Computed values

r2SCAN+rVV10 gives Ca₇Si₂As₂ (space group Fd3̄m) an average volume per atom of 31.2 Å³/atom.
r2SCAN+rVV10 predicts that LiBiTeSe (space group R3m) has an average volume per atom of 26.6 Å³/atom.
r²SCAN predicts that Cu₃AuGaAl₃O₈ (space group R3̄m) has an average volume per atom of 10.4 Å³/atom.
HSE06 predicts that magnesium zinc oxide (MgZn₅O₆) (space group Cmc2₁) has an average volume per atom of 11.9 Å³/atom.
r²SCAN gives SrRu2Si2 (space group I4/mmm) an average volume per atom of 18.4 Å³/atom.
r²SCAN gives NaYS2 (space group R-3m) an average volume per atom of 22.7 Å³/atom. When it is measured, the volume is 22.49 Å³/atom (302 K, diffraction).
r²SCAN predicts that tantalum iridium germanide (TaIrGe) (space group P6̄2m) has an average volume per atom of 15.5 Å³/atom.
r²SCAN predicts that Ge₁₁As₉ (space group Pnnm) has an average volume per atom of 38.0 Å³/atom.
r²SCAN predicts that Sr(HF2)2 (space group Fddd) has an average volume per atom of 12.3 Å³/atom.
r²SCAN gives Ta4WC4 (space group Pnma) an average volume per atom of 11.8 Å³/atom.
LDA gives Ni₄B₂P (space group Pnma) an average volume per atom of 8.9 Å³/atom.
OFR2 predicts that Ni3ZnGa3Ge (space group R-3m) has an average volume per atom of 13.9 Å³/atom.
r²SCAN gives La₃CoSi₃I (space group R3m) an average volume per atom of 24.9 Å³/atom.
PBEsol predicts that bismuth selenide (Bi₂Se) (space group P3̄m1) has an average volume per atom of 30.8 Å³/atom.
r²SCAN gives Ca₄H₅(NH)(NH₂) (space group Cm) an average volume per atom of 11.8 Å³/atom.
r²SCAN gives barium hafnium sulfide (BaHfS₃) (space group Pnma) an average volume per atom of 24.4 Å³/atom.
r²SCAN predicts that CaAg₄PbBi₂Cr₁₆O₅₆ (space group I4) has an average volume per atom of 14.4 Å³/atom.
r²SCAN gives cesium erbium arsenide (Cs₃ErAs₂) (space group Pccm) an average volume per atom of 43.4 Å³/atom.
r²SCAN predicts that KTlLa₂Th₂Ti₂O₁₂ (space group Pmma) has an average volume per atom of 15.1 Å³/atom.
r²SCAN gives Zn₂SiO₄-II an average volume per atom of 11.3 Å³/atom. Experiment gives Zn2SiO4 (R-3) a volume of 12.52 Å³/atom (diffraction).
r²SCAN predicts that zirconium nitride (Zr₈N₅) (space group P4̄m2) has an average volume per atom of 15.0 Å³/atom.
r²SCAN predicts that ScNb3O6 (space group P63/mcm) has an average volume per atom of 11.9 Å³/atom.
r²SCAN predicts that Ba₂GeO₄ (space group Pnma) has an average volume per atom of 16.9 Å³/atom.
PBE0 predicts that Na₂LaAcO₂N₂H₂ (space group C2/m) has an average volume per atom of 15.0 Å³/atom.
HSE06 gives PbNd6O4(PO4)4 (space group P-1) an average volume per atom of 13.8 Å³/atom.
r²SCAN gives yttrium hafnium nitride (Y₄HfN₅) (space group R3̄m) an average volume per atom of 13.9 Å³/atom.
HSE06 gives Ca6SnO8 (space group Fm-3m) an average volume per atom of 14.4 Å³/atom.
r²SCAN predicts that K4WO5 (space group I4) has an average volume per atom of 17.6 Å³/atom.
r²SCAN gives Sn(CN2)2 (space group Pbcn) an average volume per atom of 14.9 Å³/atom.
r2SCAN+rVV10 predicts that Ca₄Bi₉CdSbO₃₀ (space group P312) has an average volume per atom of 14.3 Å³/atom.
r²SCAN predicts that bismuth scandium oxide (Bi₅Sc₃O₁₂) (space group I4̄3m) has an average volume per atom of 15.2 Å³/atom.
r²SCAN gives La3AsN (space group Pnma) an average volume per atom of 25.3 Å³/atom.